Calculated properties

AgInFe4O8 in F-43m
functional: DFT (LDA)
remark: not the ground state; doubtful: the average over energy may be far from the value at the Fermi level itself, and can even change the other way
density of states within about 0.4 eV of the Fermi level: 1.030 states/eV per atom
spin polarisation near the Fermi level: -7.62 %

ordered In0.2Al0.8N in R-3m, (0001)-plane biaxial strain: -2.25%
functional: DFT-PBE
calculated band gap: 2.93 eV
expt.: In0.2Al0.8N (alloy, P63mc): band gap = 4.24 eV (film, along c, 300 K, spectroscopic ellipsometry)

PbRu2SnO6 in P4/mmm
functional: rVV10
remark: doubtful
net magnetic moment: 0.35 μB per atom

ordered Si0.5Ge0.25Sn0.25 in P3m1, (0001)-plane biaxial strain: -1.5%
functional: DFT-PBEsol
volume: 23.2 Å³ per atom

MoSeTe, two-dimensional structure, uniaxially strained in-plane by +1.5%, normal to a shortest lattice vector
functional: DFT-PBEsol
remark: doubtful
hole mass (harmonic mean over directions): 0.796 m_e

ordered W0.25Mo0.75Se2 in Pmm2
functional: rev-vdW-DF2
formation energy: -0.65 eV per atom

Ag2FeGaF7 in Imma
functional: DFT-r2SCAN
largest spin moment on one atom: 3.760 μB

Li2F in P-3m1, -0.8% [11-20] uniaxial strain
functional: DFT-PBE
remark: doubtful
density of states within about 0.2 eV of the Fermi level: 0.135 states/eV per atom

Pb4SSeTe2 in P2/m
functional: DFT-PBE
volume: 31.8 Å³ per atom

Ni3Pd in P-3m1
functional: PET-OMat-S (machine-learned potential)
lowest optical phonon at the zone centre (negative if imaginary): 21.02 cm⁻¹

TiMoSe2S2 in P-6m2, -3% (0001) biaxial strain, out-of-plane dimension fixed
functional: PBE+D3(BJ)
density of states within about 0.2 eV of the Fermi level: 0.289 states/eV per atom
energy relative to the unstrained cell: 21.41 meV/atom
mean in-plane stress, positive in tension: -6.083 GPa

TiNb2N3 in I4/mmm, +2% [110] uniaxial strain
functional: PET-OMat-S (machine-learned potential)
volume: 10.8 Å³ per atom

ordered CdSe0.2Te0.8 in R3m
functional: bond-order (force field)
remark: without LO-TO splitting
highest zone-center phonon frequency: 208 cm⁻¹

brannerite-type copper(II) metavanadate in C2/m
functional: DFT-PBEsol
remark: not the ground state
mean distance from the Cu site to its 4 nearest neighbours: 2.039 Å

Sr2Sn2As3Cl3 in Cm
functional: DFT-PBE
lattice constant a: 15.89 Å
lattice constant b: 4.517 Å
lattice constant c: 8.936 Å
density: 4.219 g/cm³
mean distance to the nearest neighbour: 2.799 Å
β of the conventional cell: 114.1 °

SnSi5C6 in C2, external pressure of 5 GPa
functional: DFT (LDA)
mean electron effective mass: 0.29 electron masses